crystal	symmetry	system	functional	remark	result	measured
Ta3Ni	Pm-3n	-	EAM (force field)	without LO-TO splitting	highest Γ-point phonon frequency 242 cm-1	-
IrPtGe2Si2	No. 166	-	MACE-MPA-0 (machine-learned potential)	-	VRH shear modulus G 31.28 GPa; Hill Young's modulus EH 87.83 GPa; elastic tensor component C11 193.0 GPa; elastic tensor component C12 132.6 GPa; elastic tensor component C13 131.2 GPa; elastic tensor component C33 197.4 GPa	-
beta-CuCNS	No. 160	-	WC	-	calculated minimum vertical band gap 2.254 eV	CuCNS (rhombohedral beta-CuCNS, R3m): smallest direct gap = 3.84 eV (film, UV-vis absorption)
Co6PtGe4	No. 156	+3% biaxial strain in the (0001) plane	PET-OMat-S (machine-learned potential)	-	cell volume per atom 13.6 Å3/atom	-
Ti2RuNiBi2	No. 122	-	DFT-PBEsol	-	electron band mass 0.92 m0	-
KCd2InS4	I-42m	-	DFT-r2SCAN	doubtful: it relaxed to a cell whose proportions differ from the given one's by over 8%	elastic tensor component C13 38.31 GPa; elastic tensor component C33 26.25 GPa; elastic tensor component C44 15.85 GPa; Hill-averaged Poisson ratio 0.375; longitudinal wave velocity of the polycrystalline aggregate 3.388 km/s; speed of sound (shear waves, polycrystal) 1.515 km/s	-
1T-titanium ditelluride	-	-3% biaxial strain in the (11-20) plane, other dimensions held	HSE06+D3(BJ)	-	calculated VBM–CBM gap 0.00 eV	unstrained TiTe2 (P-3m1): band gap = 0 eV (metallic, no gap)
MgZrCoRh	No. 111	-	HSEsol+SOC	-	average DOS within approximately ±0.4 eV of the Fermi level 0.255 states/eV per atom	-
Hf2ZrPbO8	P-42m	-	DFT-HSE06	-	calculated minimum vertical band gap 3.818 eV; median energy of optical excitations 9.482 eV	-
NiCuAl4	P3m1	-1% biaxial strain in the (10-10) plane	DFT-r2SCAN	doubtful	E_strained − E_unstrained 1.883 meV per atom	-
Mn3Si2	R-3m	-	DFT-r2SCAN	doubtful: it includes the strain energy of another functional's geometry	formation energy per atom -0.08 eV atom⁻¹	-
AlIn2Sb3	No. 44	-2% uniaxial strain along [100]	DFT-r2SCAN	-	average DOS within approximately ±0.4 eV of the Fermi level 0.327 states/eV per atom; axial stress under uniaxial loading (tensile positive) -2.834 GPa	-
SnSi4C	No. 156	-2% biaxial strain in the (0001) plane	DFT-HSE06	-	average DOS within approximately ±0.4 eV of the Fermi level 0.184 states/eV per atom	-
Sn5STe4	Imm2	+3% biaxial strain in the (100) plane	DFT-HSE06	-	calculated VBM–CBM gap 0.28 eV	-
Sc2ZrTaN4	No. 10	-	TASK	-	average DOS within approximately ±0.2 eV of the Fermi level 0.259 states/eV per atom	-
Ir2CoNiAl4	No. 123	-	DFT (LDA)	doubtful: it includes the strain energy of another functional's geometry	formation energy per atom -0.79 eV atom⁻¹	-
MgTiFe4	No. 216	+0.5% uniaxial strain along [111]	DFT (LDA)	-	cell volume per atom 11.9 Å3/atom	-
Na2SeS	No. 186	+0.8% biaxial strain in the (10-10) plane	DFT (LDA)	-	harmonic mean of the directional hole effective masses 0.560 m0; E_strained − E_unstrained 0.212 meV per atom; average in-plane stress (σxx + σyy)/2 (tensile > 0) 0.400 GPa	-
In2BrI	-	atomically thin sheet	DFT-r2SCAN	doubtful	valence band maximum below the vacuum level 5.90 eV	-
C2N2S2Se	Pnma	at 1.5 GPa	N12	-	harmonic mean of the directional hole effective masses 2.107 m0	-
GeSb6S10	No. 166	+1.5% biaxial strain in the (0001) plane	r2SCAN+rVV10	-	ε⊥ (normal to the (0001) plane) -1.447 %	-
NpB6	P4/mmm	-	DFT (LDA)	-	magnetic moment per atom 0.00 μB/atom	-
CdGeCl6	No. 148	on the lattice of CdSnCl6	SevenNet-0+D3(BJ) (machine-learned potential)	-	VRH shear modulus G 9.78 GPa; Hill Young's modulus EH 25.00 GPa; elastic tensor component C11 30.03 GPa; elastic tensor component C12 9.75 GPa; elastic tensor component C13 12.06 GPa; elastic tensor component C33 44.86 GPa	-
NiMo5Ir2	No. 115	-	DFT (LDA)	-	calculated VBM–CBM gap 0.00 eV	-
Sc4ZrS	No. 15	at 1 GPa	BEEF-vdW	-	average DOS within approximately ±0.4 eV of the Fermi level 1.067 states/eV per atom	-
RhCo5	No. 189	-	DFT-HSE06	doubtful: it relaxed to a cell whose proportions differ from the given one's by over 8%	magnetic moment per atom 1.75 μB/atom	-
Cs3Ag2Cl3IBr	I-4m2	-	B1WC	-	calculated minimum vertical band gap 3.665 eV	-
SnReF6	No. 148	-	DFT-HSE06	-	magnetic moment per atom 0.38 μB/atom	-
Mg4VO5	No. 87	spins parallel	WC+U	-	calculated VBM–CBM gap 1.67 eV	-
Co3Ge2	No. 166	-	PBEsol+DMFT	-	largest long-lived d-shell local moment in the paramagnetic state 0.282 μ_B; largest unscreened (instantaneous) d-shell local moment 1.417 μ_B; ratio of the quasiparticle effective mass to the band mass 1.544	-
Mg3S2Te	P-3m1	-1% uniaxial strain along [11-20]	CHGNet 0.3.0 (machine-learned potential)	-	cell volume per atom 20.6 Å3/atom	-
Nb2Ta4Mo3	No. 164	-	SevenNet-0 (machine-learned potential)	-	elastic tensor component C44 28.15 GPa; Hill-averaged Poisson ratio 0.440; longitudinal wave velocity of the polycrystalline aggregate 4.454 km/s; speed of sound (shear waves, polycrystal) 1.458 km/s; elastic-constant Debye temperature TD 190.8 K	-